Computed values

- NiPdBa2Sb2 in P-6m2, No. 187: r2SCAN S-wave velocity of the polycrystalline material 1.885 km/s, Debye temperature from elastic constants 203.8 K
- InPd in C2/m, No. 12: r2SCAN S-wave velocity of the polycrystalline material 2.115 km/s, Debye temperature from elastic constants 266.4 K
- AgNi4Ir in P3m1, No. 156: r2SCAN S-wave velocity of the polycrystalline material 2.440 km/s, Debye temperature from elastic constants 350.1 K
- Au2SrBa3O in Cmme, No. 67: MACE-MPA-0 (machine-learned potential) S-wave velocity of the polycrystalline material 1.577 km/s, Debye temperature from elastic constants 162.7 K
- ZrK3NaSe2S2 in Cmm2, No. 35: PBEsol S-wave velocity of the polycrystalline material 1.369 km/s, Debye temperature from elastic constants 123.3 K
- Co3Pd2Mn in C2/m, No. 12: PBEsol S-wave velocity of the polycrystalline material 2.729 km/s, Debye temperature from elastic constants 394.1 K
- Cu6PtCo in P-6m2, No. 187, on the lattice of CoPtNi6: r2SCAN S-wave velocity of the polycrystalline material 2.363 km/s, Debye temperature from elastic constants 354.0 K
- AlNb2Mo in Immm: PBEsol S-wave velocity of the polycrystalline material 2.875 km/s, Debye temperature from elastic constants 377.7 K
- Cu2CdSnSe4 in Ama2: PET-OMAD-S (machine-learned potential) S-wave velocity of the polycrystalline material 1.608 km/s, Debye temperature from elastic constants 187.1 K
- CuHg2GaS4 in Ama2: SevenNet-l3i5 (machine-learned potential) S-wave velocity of the polycrystalline material 1.809 km/s, Debye temperature from elastic constants 213.8 K
- Fe2BeSi in P4/mmm, No. 123: vdW-DF2 S-wave velocity of the polycrystalline material 4.076 km/s, Debye temperature from elastic constants 623.0 K
- Ni2Au3Ca in P6/mmm, No. 191, on the lattice of BaAu3Ni2: PBEsol S-wave velocity of the polycrystalline material 1.900 km/s, Debye temperature from elastic constants 239.2 K
- Cd2MgSSe2 in Cm, No. 8: PBEsol S-wave velocity of the polycrystalline material 1.854 km/s, Debye temperature from elastic constants 209.3 K
- ZnPd2Ag in P4/mmm, No. 123, started as Cmmm: HSE06 S-wave velocity of the polycrystalline material 1.921 km/s, Debye temperature from elastic constants 259.6 K
- CuPt4Ni3 in P4/mmm, No. 123: PBEsol S-wave velocity of the polycrystalline material 2.425 km/s, Debye temperature from elastic constants 344.6 K
- C15 Os2Np: PBEsol S-wave velocity of the polycrystalline material 1.543 km/s, Debye temperature from elastic constants 201.9 K
- Li2SOH2 in P1, No. 1, P1 order with 58% unlike pairs: MACE-MPA-0 (machine-learned potential) S-wave velocity of the polycrystalline material 3.069 km/s, Debye temperature from elastic constants 445.7 K
- Zn2HgCdTe4 in Amm2, No. 38, Cm order with 46% unlike pairs: MACE-MPA-0+D3(BJ) (machine-learned potential) S-wave velocity of the polycrystalline material 1.552 km/s, Debye temperature from elastic constants 164.1 K
- AgY2Mg in Ima2, No. 46: PET-OMAD-S (machine-learned potential) (remark: doubtful: it relaxed to a cell whose proportions differ from the given one's by over 8%) S-wave velocity of the polycrystalline material 1.962 km/s, Debye temperature from elastic constants 225.0 K
- Cu2ZnGeS4 in Aem2: PET-OMat-S (machine-learned potential) S-wave velocity of the polycrystalline material 2.821 km/s, Debye temperature from elastic constants 351.1 K; vs measured: Cu2ZnGeS4 (I-42m): Debye temperature 340 K (polycrystal, from elastic constants, from ultrasonic pulse-echo speeds of sound)
- CoTiGe in P63mc, No. 186: r2SCAN S-wave velocity of the polycrystalline material 3.174 km/s, Debye temperature from elastic constants 440.3 K
- AgCdGaTe3 in Cc: PET-OMAD-S+D3(BJ) (machine-learned potential) S-wave velocity of the polycrystalline material 1.594 km/s, Debye temperature from elastic constants 171.4 K
- Pb2AgLiS3 in Cm, No. 8, on the lattice of NaLiPb2S3: r2SCAN S-wave velocity of the polycrystalline material 1.570 km/s, Debye temperature from elastic constants 174.7 K
- HfZr6In in Amm2: PET-OMat-S (machine-learned potential) S-wave velocity of the polycrystalline material 2.134 km/s, Debye temperature from elastic constants 250.6 K